First-principles data

| Compound | Space group | Case | Functional | Remark | Result | observed |
|---|---|---|---|---|---|---|
| AlInSi₂S₆ | No. 8 | - | r2SCAN+D3(BJ) | - | mean atomic volume 20.8 A^3/atom | - |
| YAgSSe | No. 35 | +2.25% uniaxial strain parallel to [010] | DFT-PBEsol | - | lowest Γ-point phonon frequency excluding acoustic modes (imaginary reported as negative) 38.95 1/cm | - |
| Ru₂Co₂PtNi | No. 123 | - | PET-OMat-S (machine-learned potential) | doubtful: the cell is unstable against strain in DFT | second-order elastic constant C11 147.0 GPa; second-order elastic constant C12 299.9 GPa; second-order elastic constant C13 180.3 GPa; second-order elastic constant C33 253.1 GPa; second-order elastic constant C44 138.9 GPa | - |
| MgPtSn | F-43m | - | DFT-HSE06 | - | D(E) averaged from about 0.2 eV below to about 0.2 eV above E_F 0.365 states/eV per atom; Fermi-surface average of v_F 11.37 10⁵ m/s | - |
| ScNbO₄ | No. 12 | (001) biaxial strain, ε = +2.4% | evGW0@r2SCAN | - | calculated E_g^dir 5.908 eV | ScNbO4 (P2/c): optical gap 4.8 eV (from a fit with excitons, not a Tauc plot, at room temperature, by diffuse reflectance, on a powder) |
| zinc-blende GaSb | No. 216 | [001]–[110] shear strain: +2.4% | PET-MAD-S 1.6 (machine-learned potential) | - | lowest Γ-point phonon frequency excluding acoustic modes (imaginary reported as negative) 219.5 1/cm | - |
| Sr₂HfO₄ | No. 55 | - | DFT-r2SCAN | - | lowest Γ-point phonon frequency excluding acoustic modes (imaginary reported as negative) 59.55 1/cm; one-third of the trace of the high-frequency dielectric tensor 3.721; polarization-averaged long-wavelength refractive index 1.929 | - |
| SiGe | No. 187 | [0001]–[112̄0] shear strain: +1.2% | DFT-HSE06 | without LO-TO splitting | maximum zone-center phonon frequency (no LO-TO splitting) 475 1/cm | Si0.5Ge0.5 (diamond-type random alloy, Fd-3m): highest zone-centre phonon 490 cm⁻¹ (film, 300 K, Raman scattering) |
| PdNiIn₂ | No. 225 | - | DFT-HSE06 | - | D(E) averaged from about 0.2 eV below to about 0.2 eV above E_F 0.285 states/eV per atom; Fermi-surface average of v_F 12.13 10⁵ m/s | - |
| Zn₃Ag | No. 65 | - | DFT (LDA) | without LO-TO splitting | maximum zone-center phonon frequency (no LO-TO splitting) 246 1/cm | - |
| Ba₂LaTaO₆ | No. 148 | - | DFT-PBEsol | - | ε_s 51.3 | Ba(La0.5Ta0.5)O3 (alloy): static permittivity 37 (ceramic, microwave frequency) |
| BiAlTe3 | P21/m | - | DFT-PBEsol | doubtful | electron band mass 0.46 mₑ | - |
| Cu₂AuSbSe₄ | No. 121 | - | DFT-PBEsol | - | bulk elastic modulus 68 GPa | - |
| V₅Ni | No. 10 | (001) biaxial strain, ε = +0.5% | DFT-PBEsol | doubtful: it relaxed to a cell whose proportions differ from the given one's by over 8%; without LO-TO splitting | maximum zone-center phonon frequency (no LO-TO splitting) 302 1/cm | - |
| Sc₃CoNi₂ | No. 123 | - | TASK | - | magnetization M 0.16 μB per atom | - |
| MgCN₂ | No. 166 | at a pressure of 4 GPa | DFT-r2SCAN | - | electron band mass 0.94 mₑ | - |
| Mg₃HgS₄ | No. 215 | - | DFT-r2SCAN | - | ε_s 8.5 | - |
| NiB4 | R-3m | - | DFT-HSE06 | - | bulk elastic modulus 264 GPa | - |
| Ga4Al2Sb5As | C222 | - | PET-MAD-S 1.6 (machine-learned potential) | doubtful: the cell and its end members may not have kept one structure | ΔH_mix relative to Ga₂AlSb₃ (F222) and Ga₂AlAs₃ (F222) 16.37 meV per atom | - |
| Bi₃GaO | No. 221 | - | MS2 | - | D(E) averaged from about 0.4 eV below to about 0.4 eV above E_F 0.715 states/eV per atom | - |
| YZrP₂ | No. 123 | - | vdW-DF-cx | - | mean atomic volume 20.0 A^3/atom | - |
| Sn₄S₇Te | No. 160 | - | DFT-r2SCAN | without LO-TO splitting | maximum zone-center phonon frequency (no LO-TO splitting) 313 1/cm | - |
| Ga₃As₂Sb | No. 156 | - | r2SCAN-L | - | mean atomic volume 24.9 A^3/atom | - |
| Ti₂HgCl₄ | No. 12 | - | DFT-r2SCAN | doubtful | electron band mass 1.51 mₑ | - |
| SnRuGe | F-43m | - | AM05 | - | ΔE_f -0.01 eV/atom | - |
| SrCu₂SiS₄ | No. 121 | (001) biaxial strain, ε = +1.2% | SOGGA | doubtful | one-third of the trace of the high-frequency dielectric tensor 7.322; polarization-averaged long-wavelength refractive index 2.706 | - |
| HfCo₃B | No. 221 | - | DFT-r2SCAN | - | density 10.89 g/cm3; mean nearest-neighbour distance 2.069 Å; unit cell dimension a 3.822 Å; mean distance between the hafnium site and the 12 closest atoms 2.702 Å | - |
| In₃Ga₃S₃TeSe₂ | No. 157 | - | rVV10 | - | bulk elastic modulus 29 GPa | - |
| Co₅Al₄Ge | No. 123 | under uniaxial strain of +1% in the [001] direction, other dimensions fixed | DFT-r2SCAN | - | mean nearest-neighbour distance 2.455 Å; minimum distance from Co to its nearest neighbors 2.443 Å; maximum distance from Co to its first-shell neighbors 2.906 Å | - |
| ZnSiO₃ | No. 161 | - | r2SCAN+D3(BJ) | - | lowest Γ-point phonon frequency excluding acoustic modes (imaginary reported as negative) 98.75 1/cm; one-third of the trace of the high-frequency dielectric tensor 3.712; polarization-averaged long-wavelength refractive index 1.927; birefringence (n_e − n_o) -0.026 | ZnSiO3 (amorphous): refractive index 1.65 (at 589 nm) |
| TaMo₃ | No. 71 | - | DFT-r2SCAN | - | mean atomic volume 16.1 A^3/atom | - |
| L12 VIr₃ | - | - | WC | - | D(E) averaged from about 0.2 eV below to about 0.2 eV above E_F 0.553 states/eV per atom; Fermi-surface average of v_F 4.766 10⁵ m/s | - |